Computed values

HSE06 hybrid DFT predicts that Ta2O5 (Cmmm) (+1% biaxial strain in the (001) plane) has a theoretical smallest direct gap of 4.220 eV. When unstrained Ta2O5 (Amm2) is measured, the band gap is 4.0 eV (powder, diffuse reflectance).